Computed values

Within r2SCAN, ordered MoSi₀.₅Ge₀.₅ [Pmmm] is found to have an atomic volume of 14.9 Å3/atom.

InAl₃N₃P [Pm] was studied in PBEsol, where its atomic volume equals 13.7 Å3/atom.

Zr2AgZn [P4/mmm] was studied in r2SCAN, where its calculated Eg equals 0.00 eV.

Sb2ScAlO6 [R3m] was studied in LDA, where its atomic volume equals 12.4 Å3/atom.

CaIrO3-type magnesium metagermanate ((010)-plane biaxial strain: +2%) was studied in rMS-RPBEl, where its atomic volume equals 9.7 Å3/atom. In the lab, unstrained MgGeO3 (C2/c) shows a volume of 10.88 Å³/atom (293 K, diffraction).

Within PBEsol on HSE06 bands with spin–orbit coupling, zinc blende cadmium sulphide [F-43m] (+1.5% uniaxial deformation along [111]) is found to have an orientation-averaged electron mobility at room temperature of 411.2 cm²/Vs, a μe along the stress axis at room temperature of 424.0 cm²/Vs, an electron mobility μe at room temperature averaged over directions normal to the stress axis of 404.7 cm²/Vs, an orientation-averaged mobility of holes at room temperature of 31.54 cm²/Vs, a hole mobility along the stress direction at room temperature of 19.53 cm²/Vs and a mean transverse hole mobility μh (⊥ loading axis, T = 300 K) of 37.55 cm²/Vs. In experiments on unstrained CdS (sphalerite, F-43m), the electron mobility is 20 cm²/(V s). In experiments on unstrained CdS (wurtzite, P63mc), the hole mobility is 50 cm²/(V s) (300 K).

MgTl₂Se₄ [R-3m] was studied in LDA, where its compression modulus equals 42 GPa.

SrAl₂C₂ [P-3m1] ((0001)-plane biaxial strain: +1.6%) was studied in PBEsol, where its atomic volume equals 14.3 Å3/atom.

hexagonal Li3P [P63/mmc] was studied in PBEsol, where its cell parameter a equals 4.201 Å, its unit-cell parameter c equals 7.504 Å, its density ρ equals 1.500 g cm⁻³ and its mean separation ⟨d⟩ between phosphorus and its 11 closest neighbors equals 2.604 Å. As measured, it has a = 4.273, c = 7.594 Å (Na3As type) and a density of 1.43 g/cm³ (hexagonal).

Within HSE06, ordered CdS₀.₂₅Se₀.₂₅Te₀.₅ [R3m] ((0001)-plane biaxial strain: +1%) is found to have an atomic volume of 31.5 Å3/atom.

PbZnSe₂ [Pmn2₁] was studied in PBEsol (remark: without LO-TO splitting), where its maximum zone-center phonon frequency (no LO-TO splitting) equals 221 1/cm.

Ba₂GeAl [R3m] was studied in PBEsol, where its ⟨ρλ⟩ (orientational average) equals 21.94 10⁻¹⁶ Ω m², its ab-plane ρ × λ equals 18.35 10⁻¹⁶ Ω m², its c-axis resistivity scaling figure of merit (ρ0λ) equals 36.06 10⁻¹⁶ Ω m² and its Poisson's ratio from the Hill-averaged bulk and shear moduli equals 0.280.